Simulation summary

With GGA-PBEsol, we obtain for SnSiGe2O8 (P-1, #2) (under biaxial strain of +1% in the (001) plane) a hole mass (harmonic mean over directions) of 1.503 m_e, an energy relative to the unstrained cell of 2.256 meV/atom and a mean in-plane stress, positive in tension of 3.488 GPa.
With r²SCAN, we obtain for ordered In0.5Ga0.5 (I-4m2, #119) a density of states within about 0.2 eV of the Fermi level of 0.502 states/eV per atom and a mean Fermi velocity of 13.16 10⁵ m/s.
Calculations on the niobium sulfide Nb2S5 (Pmm2, #25) with GGA-PBEsol yield a formation energy of -0.64 eV per atom.
With SevenNet-l3i5 (machine-learned potential), we obtain for Li2SbNbS6 (R-3) a bulk modulus of 34 GPa.
With WC, we obtain for a sheet of HfReS2Se2 a density of states within about 0.2 eV of the Fermi level of 0.283 states/eV per atom.
Calculations on ordered GaSe0.5S0.5 (P3m1, #156) (under uniaxial strain of +2% in the [11-20] direction) with DFT-LDA yield a calculated smallest direct gap of 0.614 eV.
With PET-OMat-S (machine-learned potential), we obtain for Ac2ZnGe (Fm-3m) a longitudinal speed of sound in a polycrystal of 2.954 km/s, a transverse speed of sound in a polycrystal of 1.597 km/s and an elastic Debye temperature of 171.7 K.
With GGA-PBE, we obtain for a free-standing 2D crystal of ordered CdS0.5Se0.5 a formation energy of -0.39 eV per atom.
Calculations on K2Te (potassium telluride) (Fm-3m, #225) with DFT-LDA yield a volume of 41.3 Å³ per atom. As measured, it has a volume of 46.50 Å³/atom (diffraction).
With CHGNet 0.3.0 (machine-learned potential), we obtain for Ti4CrMoN6 (C2/m) (+2.4% uniaxial strain along [100]) a volume of 9.6 Å³ per atom.
With GGA-PBEsol, we obtain for rhombohedral perovskite AlBiO3 (ε_biax = -3% in the (0001) plane, all other strains zero) a mean electron effective mass of 0.36 electron masses.
Calculations on HfSnSi2O8 (P2) with r²SCAN yield a density of 6.102 g/cm³, a mean distance to the nearest neighbour of 1.821 Å, a lattice constant a of 5.248 Å, a lattice constant b of 5.337 Å, a lattice constant c of 5.272 Å and a β of the conventional cell of 117.5 °.
With GGA-PBEsol, we obtain for a free-standing 2D crystal of ScAsSe2Te a lowest optical phonon at the zone centre (negative if imaginary) of 56.73 cm⁻¹.
Calculations on CaBr2 (calcium bromide) (P-3m1, #164) with PBE+D3(BJ) (remark: without LO-TO splitting) yield a highest zone-center phonon frequency of 220 cm⁻¹.
With PET-OMAD-S (machine-learned potential), we obtain for Al3Ga2BAs6 (P3m1, #156) a bulk modulus of 74 GPa.
Calculations on InGa5N6 (Cm) (on the lattice of InAl5N6) with GGA-PBE yield a hole mass (harmonic mean over directions) of 0.489 m_e.